DFT results

According to r2SCAN+D3(BJ)-ATM, calcium indium sulfide (Ca$_2$In$_2$S$_5$) in P$\bar{3}$m1 has a formation energy of -1.57 eV atom⁻¹. At the PBEsol+D3(BJ) level, Ba3In2As3P in C2 (at 4 GPa) shows a computed band gap E$_g$ of 0.80 eV. According to DFT-HSE06, AlB$_4$N$_5$ in R3m (under biaxial strain of +1% in the (0001) plane) has a computed band gap E$_g$ of 4.39 eV. According to DFT-r2SCAN, Y2Ir3Zn in R-3m has a bulk resistivity × MFP, c direction of 13.38 10⁻¹⁶ Ω m². At the DFT-HSE06 level, BaPtZnAl$_2$ intermetallic in I4mm shows a formation energy of -0.61 eV atom⁻¹. At the PET-OMat-S (machine-learned potential) level, Hf$_2$PdAu intermetallic in Fm$\bar{3}$m (remark: without LO-TO splitting) shows a highest optical phonon frequency at Γ of 115 cm-1. At the LAK level, dhcp Pd in P63/mmc (+1.6% uniaxial strain along [11-20]) shows an electronic density of states near the Fermi level (within about 0.2 eV) of 2.186 states/eV per atom, a mean magnitude of the group velocity on the Fermi surface of 2.264 10⁵ m/s, an energy relative to the unstrained structure of -0.551 meV per atom and a stress along the uniaxial loading direction (positive for tension) of -0.540 GPa. According to DFT-HSE06, RbO3Cl in P21/m has an average volume per atom of 20.2 Å³/atom. Measurements on RbO3Cl (R3m) find a volume of 17.51 Å³/atom (diffraction). At the BEEF-vdW level, ordered SnS$_{0.25}$Se$_{1.75}$ in P3m1 shows a hole effective mass (harmonic mean over directions) of 0.605 m_0. According to optB88-vdW, yttrium copper phosphide (YCuP) in P$\bar{6}$2m (in the unit cell of YRuP) has an electronic density of states near the Fermi level (within about 0.2 eV) of 0.839 states/eV per atom. At the M06-SX level, TiZrHfBa$_3$O$_9$ in P3m1 shows a computed band gap E$_g$ of 4.72 eV. According to DFT-HSE06, ScCdNi$_4$ intermetallic in F$\bar{4}$3m (-2% axial strain in the [001] direction) has a computed band gap E$_g$ of 0.00 eV. At the PET-OMat-S (machine-learned potential) level, NbTa$_4$Mo intermetallic in P3m1 shows a lowest zone-center optical phonon frequency (negative if imaginary) of 100.2 cm-1. According to r2SCAN+rVV10, calcium tin lead sulfide (CaSn$_3$PbS$_5$) in Imm2 (remark: doubtful: the cell and its end members may not have kept one structure) has an enthalpy of mixing ΔH$_{mix}$ from the Immm end members CaPb$_4$S$_5$ and CaSn$_4$S$_5$ of -0.482 meV per atom. At the DFT (LDA) level, HgCa$_2$O$_2$Cl$_2$ in C2/m shows a lowest zone-center optical phonon frequency (negative if imaginary) of 94.54 cm-1. According to PET-MAD-S 1.6 (machine-learned potential), barium lutetium oxide (Ba$_3$Lu$_2$O$_6$) in I4/mmm (remark: without LO-TO splitting) has a highest optical phonon frequency at Γ of 578 cm-1. According to DFT-r2SCAN, lanthanum cobalt gallium boride (LaCo$_2$Ga$_2$B) in P4/mmm (remark: without LO-TO splitting) has a highest optical phonon frequency at Γ of 526 cm-1. At the MACE-MPA-0 (machine-learned potential) level, TaRuAgCu in Pmmm shows a G$_{VRH}$ of 51.92 GPa, an aggregate Young's modulus Y (VRH) of 141.7 GPa, a Poisson's ratio (Voigt–Reuss–Hill average) of 0.364, a longitudinal acoustic velocity (polycrystalline average) of 4.410 km s⁻¹, a transverse acoustic velocity v$_T$ in polycrystalline form of 2.037 km s⁻¹ and a θ$_D$ from the mean sound velocity of 276.8 K. At the DFT-HSE06 level, Zn$_3$Cd$_4$S$_6$Se in R3m (under 1 GPa) shows a lowest zone-center optical phonon frequency (negative if imaginary) of 25.18 cm-1. At the PET-MAD-S 1.6 (machine-learned potential) level, cesium gold arsenide (Cs$_2$AuAs) in Cmcm (under biaxial strain of -1.5% in the (001) plane) shows an average volume per atom of 36.7 Å³/atom. At the AM05 level, tantalum nickel silicide (TaNi$_2$Si$_2$) in I4/mmm shows an average volume per atom of 12.5 Å³/atom. According to r2SCAN+D4+SOC, ordered CdS$_{0.25}$Te$_{0.75}$ in I$\bar{4}$2m has a computed band gap E$_g$ of 0.96 eV. According to DFT-HSE06, ordered Cs0.5KRb0.5AuP in Pm, no. 6 (-2% biaxial strain in the (001) plane) has an a-axis lattice constant of 6.200 angstrom, a b-axis length of 6.364 angstrom, a cell length c of 6.562 angstrom, a density of 5.042 g cm⁻³, a mean NN distance of 2.912 angstrom and a min. Rb–1NN distance of 3.449 angstrom. At the SevenNet-0 (machine-learned potential) level, Li$_2$Zn intermetallic in Cmcm (remark: without LO-TO splitting) shows a highest optical phonon frequency at Γ of 324 cm-1.